Computed values

Q: What does rSCAN give for InGaTeSe in Ima2?
A: The calculated band gap is 0.0 eV.

Q: What does LDA give for Mo3Si5C8 in P3m1, No. 156?
A: The calculated band gap is 0.0 eV.

Q: What does HSE give for Mg2TiGeO6 in R3, No. 146 ((0001) in-plane biaxial strain of -1%)?
A: The calculated band gap is 5.2 eV.

Q: What does HSE06@PBE give for ordered Ge1.5Si1.5N4 in R3, No. 146 (uniaxial strain ε = +1.5% along [0001])?
A: The calculated band gap is 4.4 eV.

Q: What does LDA give for SmSI-type HfNCl?
A: The calculated band gap is 2.1 eV.
Experimentally, it has a band gap of 3.5 eV (β, indirect, approximate).

Q: What does GW (G₀W₀@PBEsol) give for ordered Ti0.5Zr0.5O2 in P-4m2, No. 115 (at 3 GPa)?
A: The calculated band gap is 4.0 eV.
When Ti0.5Zr0.5O2 (alloy, Pbcn) at ambient pressure is measured, the band gap is 3.65 eV (diffuse reflectance at room temperature).

Q: What does GW (G₀W₀@PBEsol) give for rhombohedral BaTiO3 ((0001) in-plane biaxial strain of +1%)?
A: The calculated band gap is 4.4 eV.
Experimentally, BaTiO3 (P4mm) has a band gap of 3.3 eV (n-type).

Task: estimate the rev-vdW-DF2 result for Li2Mn3F8 in R-3m, No. 166.
Answer: calculated band gap 1.9 eV

Task: estimate the HSE06@PBE result for a sheet of WS2 (+1% biaxial strain in its plane).
Answer: calculated band gap 2.1 eV

Q: What does r²SCAN give for Ti3Mo3Si4 in Amm2, No. 38 (same cell size and shape as Ti3Mo3Ga4)?
A: The calculated band gap is 0.0 eV.

Q: What does HSEsol give for LiFePO4 in Fdd2 (spins ferromagnetic)?
A: The calculated band gap is 3.6 eV.

Q: What does WC give for a sheet of VSn2S6 (biaxial strain ε∥ = -1%) (remark: doubtful)?
A: The calculated band gap is 0.0 eV.

Task: estimate the HSE result for TiInO3 in R3c, No. 161.
Answer: calculated band gap 0.0 eV

Q: What does PBE0@PBE give for Al2AsPO8 in P222, No. 16 ((100) in-plane biaxial strain of -0.8%)?
A: The calculated band gap is 6.2 eV.

Task: estimate the PBE0@PBE result for a sheet of Hf2ZrSe6 (biaxial strain ε∥ = +3%).
Answer: calculated band gap 2.3 eV

Task: estimate the GGA-PBE result for Sr2TiRuO6 in P4/mmm, No. 123 (uniaxial strain ε = +1.5% along [100]).
Answer: calculated band gap 0.0 eV

Q: What does SCAN give for ordered Hf0.5Ti0.5Si in P2_1/m, No. 11?
A: The calculated band gap is 0.0 eV.

Task: estimate the r2SCAN+rVV10 result for Ta2Zr2C3Si in R3m.
Answer: calculated band gap 0.0 eV

Task: estimate the GGA-PBEsol result for PtCuAsS2 in Cmc2_1, No. 36 (uniaxial strain ε = +2.4% along [010]).
Answer: calculated band gap 0.0 eV

Task: estimate the HSE06@PBE result for BCT-ZnO (uniaxial strain ε = -2.25% along [100]).
Answer: calculated band gap 2.6 eV
Experiment gives unstrained ZnO (wurtzite, P63mc) a band gap of 3.2 eV.

Task: estimate the LAK result for InGa4P4Sb in R3m, No. 160 (same cell size and shape as InGa4As4Sb).
Answer: calculated band gap 0.0 eV

Task: estimate the PBE0@PBE result for PbBi2SnO6 in R32, No. 155 (at 5 GPa).
Answer: calculated band gap 2.2 eV

Task: estimate the PBE0 result for GaAlO3 in R3c, No. 161.
Answer: calculated band gap 6.5 eV
Experimentally, GaAlO3 (alloy, R-3c) has a band gap of 6.45 eV (film, XPS energy-loss onset).

Q: What does PBE+D3(BJ) give for ZnGaAlO4 in Imma, No. 74 ((001) in-plane biaxial strain of -2.4%)?
A: The calculated band gap is 3.3 eV.

Task: estimate the GGA-PBEsol result for CsW3O9 in P6/mmm.
Answer: calculated band gap 0.0 eV

Task: estimate the GGA-PBEsol result for ordered W0.25Mo0.75C in P6_3/mmc, No. 194.
Answer: calculated band gap 0.0 eV

Q: What does GGA-PBEsol give for GaAlNP in Pmc2_1, No. 26 ((001) in-plane biaxial strain of -0.75%) (remark: doubtful: the gap is so narrow that the bands may be crossed or inverted)?
A: The calculated band gap is 0.1 eV.

Q: What does GGA-PBEsol give for Nb3Mo3CuAl in R3 (+3.6% shear strain between [11-20] and [0001])?
A: The calculated band gap is 0.0 eV.

Q: What does GGA-PBE give for NaLaZr2O6 in I-42m, No. 121 ((001) in-plane biaxial strain of +1.5%)?
A: The calculated band gap is 3.6 eV.

Q: What does GGA-PBE give for CoMoSi4 in Cmmm, No. 65?
A: The calculated band gap is 0.0 eV.

Task: estimate the r²SCAN result for cubic ThO2.
Answer: calculated band gap 4.9 eV
Experimentally, it has a band gap of 5.75 eV.

Q: What does GGA-PBE give for ScBiMn2O6 in R3, No. 146 (uniaxial strain ε = +2.4% along [0001]) (remark: doubtful: the gap is so narrow that the bands may be crossed or inverted)?
A: The calculated band gap is 0.1 eV.